First-principles data

Formula & Space group & System & Method & Remark & Result & experimental value \\
\hline
MgTi₄N₅ & Immm & - & DFT (r2SCAN) & - & G-modulus 201 GPa; modulus of elasticity 483 GPa & - \\
GaHf3N2 & P63/mmc & - & DFT (r2SCAN) & - & K0 190 GPa & - \\
GdScSi & I4/mmm & - & DFT (r2SCAN) & - & maximum local magnetic moment 7.32 μ_B; magnetization 1.35 T; absolute value of the spin polarization at EF 59 %; ferromagnetic stabilization energy relative to the lowest competing magnetic order 51 meV per magnetic atom & - \\
Zn2SiTe4 & I-4 & (101) surface & r2SCAN+rVV10 & may be polar & specific surface energy 0.6 J/m2 & - \\
CoZn₃ & I4/mmm & - & DFT (r2SCAN) & - & mass density 8.33 g cm⁻³; E_compound − E_competing phases 34 meV atom⁻¹; cohesive energy (E_coh) 2.32 eV per atom; electronic density of states at the Fermi level N(EF) 0.13 per eV per atom & - \\
In2Si2O7 & C2/m & - & derived from AFQMC on cohesion (with the RPA's size correction) & - & correlation energy contribution to cohesion 1.92 eV per atom & - \\
jacobsite (manganous ferrite) & - & (110) surface plane & r2SCAN+U & - & specific surface energy 1.6 J/m2 & - \\
Nb₃VO₈ & Cm & - & DFT (r2SCAN) & - & net magnetic moment μ 0.0 μB per atom & - \\
LiAl₅S₈ & P4̄2m & - & DFT (r2SCAN) & - & K0 40 GPa & - \\
Li3BP2O8 & P-1 & - & hybrid DFT (HSE06) & - & calculated smallest direct band-gap energy Eg,dir 8.28 eV & - \\
Tb₂Cr₂C₃ & C2/m & - & r2SCAN+DMFT at 600 K with a fixed double counting & 4f levels left out & percentage of magnetic-ion-derived states at the poorer edge of the DMFT gap Eg, reported as 0 if Eg is zero or set by a wide band 0.00 % & - \\
Ga₂SiTe & I4̄2d & - & DFT (r2SCAN) & - & average volume per atom 26 Å^3/atom & - \\
double perovskite Ba₂CaTeO₆ & - & - & DFT (r2SCAN) & - & mass density 6.01 g cm⁻³; E_compound − E_competing phases -93 meV atom⁻¹; cohesive energy (E_coh) 5.18 eV per atom & density = 6.04 g/cm³ (perovskite-type, X-ray density) \\
Ba₄Ir₂O₉ & P3̄m1 & - & PBEsol+DMFT at 600 K, paramagnetic & - & DFT+DMFT mass enhancement factor 2.20; DMFT electronic specific heat coefficient per formula unit 120.0 mJ/(mol K²); instantaneous local moment from dynamical mean-field theory 1.751 μ_B; long-time local moment from DMFT 1.08 μ_B; band gap of the paramagnetic state from DMFT 0.0 eV & - \\
Na₂PtS₂ & Cmc2₁ & - & HSE06, with r2SCAN's spin-orbit correction & - & calculated cell absorber Eg 2.29 eV & - \\
CF4 & C2/c & (10-1) surface & r2SCAN+rVV10 & - & E_vac − E_VBM 10.8 eV & - \\
Zn₃Te₂S & Cc & - & r2SCAN with spin-orbit coupling & - & r2SCAN overall share of valence-band-edge spins along a single axis 93 %; r²SCAN spin-splitting energy ΔE at the CBM 0.000 meV; r²SCAN linear spin-splitting constant α_CBM 0.03 eV Å; Rashba contribution to the spin texture at the conduction band edge (r2SCAN) 0.00 %; valence-band-edge valley splitting calculated with r²SCAN 0.000 meV & - \\
Ti3CuO & Cmcm & - & derived from VASP (r2SCAN) and from the RPA on formation and cohesion (on r2SCAN's orbitals) & - & formation energy difference (RPA − DFT) 0.063 eV per atom & - \\
Ag₂SiSe₃ & P2₁/c & - & DFT (r2SCAN) & - & average volume per atom 24 Å^3/atom & - \\
1T-zirconium disulphide & - & (0001) surface plane & DFT (r2SCAN) & - & E_vac − E_VBM 6.8 eV & ZrS2 (P-3m1): ionisation energy = 6.9 eV (single crystal, (001) face, photoemission threshold) \\
infinite-layer SrCuO₂ & - & - & DFT (r2SCAN) & - & K0 124 GPa & - \\
Fe3Co4Al & P4/mmm & - & DFT (r2SCAN) & - & mass density 7.81 g cm⁻³; E_compound − E_competing phases -2 meV atom⁻¹; cohesive energy (E_coh) 4.87 eV per atom; electronic density of states at the Fermi level N(EF) 0.18 per eV per atom & - \\
zinc-blende cadmium monosulfide & F4̄3m & - & the RPA on formation and cohesion (on r2SCAN's orbitals) & - & ACFDT-RPA formation energy -0.78 eV per atom; E_coh (RPA) 2.66 eV per atom & formation enthalpy = -148 kJ/mol (give or take 0.022, at 298 K, by oxide melt solution calorimetry); CdS (P63mc): cohesive energy = 2.85 eV per atom (Born-Haber cycle) \\
YCu₂O₄ & C2/c & - & r2SCAN+U & - & mass density 6.11 g cm⁻³; E_compound − E_competing phases -43 meV atom⁻¹ & - \\
Hg2VO4 & P21/c & - & r2SCAN+U & - & average volume per atom 16 Å^3/atom & - \\
Hf₂Ni₃Ga₅ & Cmc2₁ & - & PBEsol+DMFT at 600 K with a fixed double counting, paramagnetic & - & band gap of the paramagnetic state from DMFT 0.0 eV; DFT+DMFT mass enhancement factor 1.09; DMFT electronic specific heat coefficient per formula unit 9.0 mJ/(mol K²); maximum root-mean-square z component of the instantaneous local moment in DMFT 1.02 μ_B; DMFT long-time local moment along one axis in the paramagnetic state, maximum over sites 0.03 μ_B & - \\
Na3SbO4 & P2/c & - & DFT (r2SCAN) & - & average volume per atom 12 Å^3/atom & volume = 12.21 Å³/atom (diffraction) \\
V₆CoNi & Pm3̄ & - & DFT (r2SCAN) & - & net magnetic moment μ 0.0 μB per atom & - \\
LiZrVO₄ & Imma & - & r2SCAN+U+rVV10 & - & average volume per atom 12 Å^3/atom & - \\
Sc₅MgCo₄ & R3̄m & (0001) surface plane & DFT (r2SCAN) & - & specific surface energy 1.2 J/m2 & - \\
NaAlS₂ & I4̄2d & - & DFT (r2SCAN) & - & heat of formation -1.4 eV per atom & - \\
NaIr(SO₄)₂ & C2/m & - & r2SCAN+rVV10 & - & heat of formation -1.4 eV per atom & - \\